According to DFT (PBEsol), Sc3As2S (Immm) (at 20 GPa) has a volume of 16.2 Å³ per atom.

At the DFT (PBEsol) level, BiInSe2 (R-3m) shows a volume of 27.4 Å³ per atom.

At the DFT (PBEsol) level, PbWO3 (Pm-3m) shows a volume of 12.7 Å³ per atom.

At the DFT (PBEsol) level, Sc2TiSe4 (Cmmm) shows a volume of 21.1 Å³ per atom.

According to hybrid DFT (HSE06), In4BN2Sb3 (R3m) has a volume of 22.5 Å³ per atom.

At the DFT (PBEsol) level, LuZnPO (R-3m) (-0.8% uniaxial strain along [1-100]) shows a volume of 15.4 Å³ per atom.

At the PBE0-1/3 level, ordered AlP0.75Sb0.25 (P3m1) shows a volume of 22.3 Å³ per atom.

At the DFT (PBEsol) level, TiMoAuAl (Pmmm) shows a volume of 15.3 Å³ per atom.

At the HSE12s+SOC level, AgCu3Al4 (Cmmm) shows a volume of 14.5 Å³ per atom.

At the PET-MAD-S 1.6 (machine-learned potential) level, Ag2YGaSe4 (I-4) shows a volume of 27.5 Å³ per atom.

At the hybrid DFT (HSE06) level, HfFeNiSi2 (I-4m2) (-1.6% uniaxial strain along [001]) shows a volume of 13.1 Å³ per atom.

According to DFT (r2SCAN), Ca2RhPdZn (Cm) has a volume of 20.6 Å³ per atom.

According to r2SCAN+D3(BJ), Zr3SeS (Cmcm) has a volume of 20.3 Å³ per atom.

At the hybrid DFT (HSE06) level, tungstia (P-42_1m) shows a volume of 13.9 Å³ per atom. In the lab, WO3 (P21/c) shows a volume of 13.24 Å³/atom (diffraction).

According to AM05, SrMoF6 (P312) has a volume of 16.4 Å³ per atom.

At the DFT (PBEsol) level, Na2LiWO3F3 (R3) shows a volume of 12.5 Å³ per atom.